CrNiRh (Pmma) by DFT (r2SCAN) -> largest atomic magnetic moment 2.78 μ_B, magnetization 0.00 T, Fermi-level spin polarization magnitude 0.0 %, ferromagnetic stabilization energy relative to the lowest competing magnetic order -133 meV per magnetic atom
Fe2MnSb (Fm-3m) by DFT (r2SCAN) -> largest atomic magnetic moment 3.35 μ_B, magnetization 1.71 T
Cs2CrSe2 (Immm) by DFT (r2SCAN) -> largest atomic magnetic moment 3.53 μ_B, magnetization 0.00 T, ferromagnetic stabilization energy relative to the lowest competing magnetic order -1 meV per magnetic atom
Li2NiFe3F12 (P321) by r2SCAN+U (remark: the magnetic order is undecided) -> largest atomic magnetic moment 4.07 μ_B, magnetization 0.24 T, ferromagnetic stabilization energy relative to the lowest competing magnetic order -48 meV per magnetic atom
Na4CoO3 (Cc) by DFT (r2SCAN) -> largest atomic magnetic moment 2.28 μ_B, magnetization 0.00 T, ferromagnetic stabilization energy relative to the lowest competing magnetic order -8 meV per magnetic atom
LiMnPO5 (C2) by r2SCAN+U -> largest atomic magnetic moment 2.50 μ_B, magnetization 0.00 T, ferromagnetic stabilization energy relative to the lowest competing magnetic order -14 meV per magnetic atom
VCoOsZn (P4/nmm) by DFT (r2SCAN) -> largest atomic magnetic moment 1.25 μ_B, magnetization 0.00 T, Fermi-level spin polarization magnitude 0.0 %, ferromagnetic stabilization energy relative to the lowest competing magnetic order -35 meV per magnetic atom
Ga2Cr3O8 (P1) by r2SCAN+U -> largest atomic magnetic moment 2.31 μ_B, magnetization 0.73 T, ferromagnetic stabilization energy relative to the lowest competing magnetic order 12.4 meV per magnetic atom
RbCrCl3 (C2/c) by r2SCAN+U -> largest atomic magnetic moment 3.43 μ_B, magnetization 0.00 T, ferromagnetic stabilization energy relative to the lowest competing magnetic order -31 meV per magnetic atom
Hf2Cr3Fe (R-3m) by DFT-PBE -> largest atomic magnetic moment 0.82 μ_B, magnetization 0.11 T, Fermi-level spin polarization magnitude 18 %, ferromagnetic stabilization energy relative to the lowest competing magnetic order 13 meV per magnetic atom
Sr2MnCrO6 (Fm-3m) by r2SCAN+U -> largest atomic magnetic moment 2.47 μ_B, magnetization 0.11 T, Fermi-level spin polarization magnitude 100 %, ferromagnetic stabilization energy relative to the lowest competing magnetic order -96 meV per magnetic atom
Cr2CoIr2B4 (Cmmm) by DFT (r2SCAN) -> largest atomic magnetic moment 1.72 μ_B, magnetization 0.00 T, Fermi-level spin polarization magnitude 0.0 %, ferromagnetic stabilization energy relative to the lowest competing magnetic order -90.3 meV per magnetic atom
K2Mn2MoN4 (P42/nnm) by DFT (r2SCAN) -> largest atomic magnetic moment 3.66 μ_B, magnetization 0.00 T, ferromagnetic stabilization energy relative to the lowest competing magnetic order -272 meV per magnetic atom
MnMoO4 (Cmcm) by DFT-PBE -> largest atomic magnetic moment 3.93 μ_B, magnetization 0.00 T, ferromagnetic stabilization energy relative to the lowest competing magnetic order -39.9 meV per magnetic atom
BaFeO3 (P6_3/mmc) by r2SCAN+U -> largest atomic magnetic moment 3.46 μ_B, magnetization 0.00 T, Fermi-level spin polarization magnitude 0.0 %, ferromagnetic stabilization energy relative to the lowest competing magnetic order -11 meV per magnetic atom [measured: BaFeO3 (cubic perovskite, Pm-3m): saturation moment per atom 0.7 μB (powder, in a saturating field, magnetisation)]
K2Fe(SO4)F2 (P2_1/m) by r2SCAN+U -> largest atomic magnetic moment 3.47 μ_B, magnetization 0.00 T, ferromagnetic stabilization energy relative to the lowest competing magnetic order -1 meV per magnetic atom
SrFe2Sb2 (I4/mmm) by DFT (r2SCAN) -> largest atomic magnetic moment 3.01 μ_B, magnetization 0.00 T, Fermi-level spin polarization magnitude 0.0 %, ferromagnetic stabilization energy relative to the lowest competing magnetic order -164 meV per magnetic atom
Rb2NiF5 (P4/mmm) by r2SCAN+U -> largest atomic magnetic moment 0.91 μ_B, magnetization 0.00 T, ferromagnetic stabilization energy relative to the lowest competing magnetic order -73 meV per magnetic atom
manganese orthoborate (C2/m) by r2SCAN+U -> largest atomic magnetic moment 4.28 μ_B, magnetization 0.00 T, ferromagnetic stabilization energy relative to the lowest competing magnetic order -20 meV per magnetic atom
MnNi2P2 (Fmmm) by r2SCAN+rVV10 -> largest atomic magnetic moment 4.19 μ_B, magnetization 0.00 T, Fermi-level spin polarization magnitude 0.0 %, ferromagnetic stabilization energy relative to the lowest competing magnetic order -7.2 meV per magnetic atom
K2NiFeCl6 (P21/c) by r2SCAN+U+rVV10 -> largest atomic magnetic moment 3.56 μ_B, magnetization 0.00 T, ferromagnetic stabilization energy relative to the lowest competing magnetic order -80 meV per magnetic atom
Np2Rh2Sn (P4/mbm) by DFT-PBE -> largest atomic magnetic moment 3.18 μ_B, magnetization 0.00 T, Fermi-level spin polarization magnitude 0.0 %, ferromagnetic stabilization energy relative to the lowest competing magnetic order -18 meV per magnetic atom
Cs3CuO3 (R3) by DFT-PBE -> largest atomic magnetic moment 0.70 μ_B, magnetization 0.11 T, ferromagnetic stabilization energy relative to the lowest competing magnetic order 0.0 meV per magnetic atom
KFeIO6 (P312) by r2SCAN+U (remark: the magnetic order is undecided) -> largest atomic magnetic moment 3.42 μ_B, magnetization 0.34 T, ferromagnetic stabilization energy relative to the lowest competing magnetic order 0.0 meV per magnetic atom